{"compound": "BeN2O4W", "space_group": "P63mc", "method": "G0W0@r2SCAN", "calculated Eg,dir − Eg (G0W0, no excitonic effects) [eV]": 0.03}
{"compound": "Pd5PbBi", "space_group": "Cm", "method": "DFT (LDA)", "formation energy per atom [eV atom⁻¹]": -0.2}
{"compound": "As14Mo3Te14W4", "space_group": "P3", "method": "optB86b-vdW", "volumetric mass density [g/cm^3]": 6.79}
{"compound": "BaFFeO2", "space_group": "P3121", "system": "ion: H, by: interstitial, directions: 3", "method": "HSE06 (on a learned potential's structures, which DFT didn't relax again where its forces were small, with any size correction from that potential's own relaxations, and in HSE06's lattice)", "energy barrier for interstitial hydrogen migration in three dimensions with the HSE06 hybrid functional [eV]": 0.51}
{"compound": "CoIr2Tc5", "space_group": "Amm2", "method": "DFT-r2SCAN", "atomic volume [Å³/atom]": 14}
{"compound": "As2Ca3Cs4S2", "space_group": "Cccm", "method": "HSE06+D3", "calculated electronic band gap [eV]": 2.7}
{"compound": "N5Nb4", "space_group": "P-4m2", "method": "DFT-r2SCAN", "volumetric mass density [g/cm^3]": 7.65, "decomposition energy ΔEd (compound minus competing phases) [meV per atom]": 89, "cohesive energy [eV atom⁻¹]": 6.69, "DOS(EF) [per eV per atom]": 0.31}
{"compound": "In3Sc2Se6Y", "space_group": "P63/mcm", "method": "r2SCAN+rVV10", "G [GPa]": 27, "Young's modulus E [GPa]": 67}
{"compound": "C4Nb3Zr", "space_group": "R-3m", "method": "DFT-r2SCAN", "net spin moment [μB per atom]": 0.0}
{"compound": "N6Sc2Ti3", "space_group": "C2/m", "system": "He interstitial", "method": "DFT-r2SCAN", "remark": "in a cell of 22 atoms", "binding energy Eb of one inserted He atom [eV]": -0.79, "effective volume of one added helium atom [Å3]": 2.7}
{"compound": "MnGaAl2", "space_group": "I4/mmm", "method": "DFT-r2SCAN", "largest local moment [Bohr magnetons]": 3.19, "spontaneous magnetization [T]": 0.00, "abs(P(EF)) [%]": 0.00, "energy of the lowest non-ferromagnetic order relative to the ferromagnetic state [meV per magnetic atom]": -95}
{"compound": "B4Fe3", "space_group": "Immm", "method": "DFT-r2SCAN", "volumetric mass density [g/cm^3]": 6.46, "decomposition energy ΔEd (compound minus competing phases) [meV per atom]": 72, "cohesive energy [eV atom⁻¹]": 5.69, "DOS(EF) [per eV per atom]": 0.26}
{"compound": "O3SiV", "space_group": "R-3", "method": "r2SCAN+U", "volumetric mass density [g/cm^3]": 4.61, "decomposition energy ΔEd (compound minus competing phases) [meV per atom]": 110}
{"compound": "BCaNNi", "space_group": "P4/nmm", "method": "r2SCAN+rVV10", "G [GPa]": 83, "Young's modulus E [GPa]": 208}
{"compound": "Ba25O32Ra7", "space_group": "Pm-3m", "method": "DFT-r2SCAN", "donor level depth EC − ED (hydrogenic model) [meV]": 1.0, "hydrogenic donor radius [Å]": 60.0, "static relative permittivity εr screening a point charge": 120.1}
{"compound": "cubic antimony sesquioxide", "method": "DFT-r2SCAN", "atomic volume [Å³/atom]": 18, "experimental value": "volume 17.10 Å³/atom (diffraction)"}